Computed values

crystal; symmetry; system; method; remark; result; measured
B2PN; P-6m2; Pmm2 ordered phase, 0% dissimilar pairs; B3PW91; -; calculated Eg 1.1 eV; -
La2Pt3Hg3; Amm2; -; DFT-r2SCAN; -; formation energy from the elements -0.7 eV per atom; -
rock-salt YN; Fm-3m; +0.8% biaxial strain in the (110) plane; MACE-MPA-0+D3(BJ) (machine-learned potential); without LO-TO splitting; ω_max(Γ) 215 cm⁻¹; -
C3H5AuFN; P21/m; -; HSE06+D3; -; calculated Eg 4.9 eV; -
Li2Nb2Se3S; P3m1; -; PET-OMAD-S (machine-learned potential); -; compression modulus 70 GPa; -
NbMoAuAl5; Pmm2; -; r2SCAN+D3(BJ)+SOC; -; formation energy from the elements -0.4 eV per atom; -
Sr2BiI; R-3m; -; DFT (LDA); -; "elastic constant C13 20.55 GPa; elastic constant C33 34.47 GPa; elastic constant C44 20.72 GPa; ν (Hill average) 0.259; longitudinal sound speed in the polycrystalline material 2.970 km s⁻¹; transverse sound velocity vt of the polycrystalline aggregate 1.695 km s⁻¹"; -
Al2GaP2As; I4mm; biaxial ε∥ = +1.5%, (110) plane; MS-PBEl; -; mean biaxial stress (tension positive) 2.628 GPa; -
V4ZrS10; P-3m1; -3% biaxial strain in the (0001) plane; r2SCAN+rVV10; -; "D(E) averaged from about 0.4 eV below to about 0.4 eV above EF 0.453 states/eV per atom; spin polarization around the Fermi energy 65.20 %; maximum local spin moment 1.158 μB; strain energy Es 19.71 meV atom⁻¹; mean biaxial stress (tension positive) -5.528 GPa"; -
Pd2NiSi4; C2/m; -1.6% uniaxial strain along [100]; DFT-r2SCAN; -; mean atomic volume 15 A^3/atom; -
RbYbSe2; R-3m; biaxial ε∥ = +0.5%, (0001) plane; DFT-HSE06; doubtful: two programs disagree under PBEsol; "lattice parameter along the a axis 4.171 Å; average distance from each atom to its closest neighbor 2.992 Å; d_min(Se–first shell) 2.846 Å; largest Se–ligand distance in the first coordination shell 2.846 Å"; unstrained RbYbSe2 (R-3m): a = 4.137, c = 23.643 Å (single crystal, 200 K, single-crystal X-ray diffraction)
Ta2NbWSe8; Pmm2; +4.5% (010) biaxial strain, out-of-plane dimension fixed; r2SCAN+rVV10; -; calculated Eg 0.0 eV; -
Ta6FeAlGa; P-6; +0.5% [0001] uniaxial strain; DFT-PBEsol; -; "D(E) averaged from about 0.2 eV below to about 0.2 eV above EF 0.600 states/eV per atom; strain energy Es 0.142 meV atom⁻¹; uniaxial stress (tension positive) 0.614 GPa"; -
Sr4Zr3O10; I4/mmm; +2% [100] uniaxial strain; SCAN; -; mh* (harmonic average over directions) 1.457 m_e; -
MgPb2ZnTe4; I-4; -; DD-r2SCANH; -; calculated Eg 1.5 eV; -
Cs2KGaF6; Fm-3m; +2% [001] uniaxial strain; DFT-PBEsol; -; electron band mass 0.48 m_e; -